First-principles data

rhombohedral lead zirconate (R$\bar{3}$), uniaxially strained by +1% along [0001] | SevenNet-0 (machine-learned potential) | average volume per atom 18.3 A^3/atom; vs experiment: unstrained PbZrO3 (Pbam): volume 14.27 Å³/atom (100 K, diffraction)
MgGaAlS3Se (Cc) | MACE-MPA-0 (machine-learned potential) | average volume per atom 23.6 A^3/atom
VN (I41md) | PBEsol | average volume per atom 8.3 A^3/atom; vs experiment: VN (Fm-3m): volume 8.82 Å³/atom (293 K, diffraction)
GaAs (P63/mmc) | MACE-MPA-0 (machine-learned potential) | average volume per atom 19.5 A^3/atom; vs experiment: GaAs (F-43m): volume 22.59 Å³/atom (diffraction)
hexagonal AlAuLa (P$\bar{6}$m2) | MS-PBEl | average volume per atom 24.1 A^3/atom
monoclinic C$_3$Ta$_2$VW (Cm) | r2SCAN | average volume per atom 11.6 A^3/atom
tetragonal Ge$_2$Ni$_2$Np (P4/mmm), uniaxially strained by +1.5% along [001] | r2SCAN | average volume per atom 16.2 A^3/atom
hexagonal C$_2$GaW$_3$ (P6$_3$/mmc) | PBEsol | average volume per atom 12.2 A^3/atom
rhombohedral arsenic telluride, (0001) in-plane biaxial strain of +1.5% | HSE06+D3 | average volume per atom 27.7 A^3/atom; vs experiment: unstrained As2Te3 (C2/m): volume 28.25 Å³/atom (diffraction)
C11H7N (P21), +1.5% biaxial strain in the (001) plane | r2SCAN+D4 (remark: doubtful: the cell isn't fully relaxed) | average volume per atom 10.2 A^3/atom; vs experiment: unstrained C11H7N (P21): volume 10.20 Å³/atom (100 K, diffraction)
monoclinic Nb$_2$NiSi$_4$Ti (Pm) | r2SCAN | average volume per atom 14.6 A^3/atom
monoclinic Hf$_2$SSe$_5$V (Cm) | rev-vdW-DF2 | average volume per atom 22.6 A^3/atom
tetragonal LiO$_6$TiZr$_2$ (I4/m) | r2SCAN | average volume per atom 10.1 A^3/atom
orthorhombic aluminum monosulfide (Pnnm) | PET-OMat-S (machine-learned potential) | average volume per atom 23.7 A^3/atom
tetragonal Al$_4$AuCuY$_6$ (I4/mmm) | HSEsol | average volume per atom 22.6 A^3/atom
TaPtGe (P21/m) | PBEsol | average volume per atom 15.9 A^3/atom
tetragonal Nd$_2$NiO$_4$ (I4/mmm) | r2SCAN | average volume per atom 12.9 A^3/atom; vs experiment: volume 12.96 Å³/atom (diffraction)
monoclinic CsPdRbSe$_2$ (C2/m), C2/m-ordered, unlike-pair fraction 71% | PBEsol | average volume per atom 30.0 A^3/atom
trigonal C$_2$CrIn$_2$Zr$_3$ (P3m1) | r2SCAN | average volume per atom 17.2 A^3/atom
monoclinic Co$_2$Cu$_2$FePt$_4$ (Cm) | EAM (force field) | average volume per atom 12.6 A^3/atom
TiNb5Si3 (R3) | PET-OMat-S (machine-learned potential) | average volume per atom 17.7 A^3/atom
triclinic CoFe$_{10}$Mn (P$\bar{1}$) | PET-OMat-S (machine-learned potential) | average volume per atom 11.4 A^3/atom
tetragonal CoIr$_9$Ru$_2$ (P4/mmm), at a pressure of 3 GPa | MACE-MPA-0 (machine-learned potential) | average volume per atom 14.0 A^3/atom
tetragonal Ni$_9$Sb$_2$Zn (P4/mmm) | vdW-DF2 | average volume per atom 13.5 A^3/atom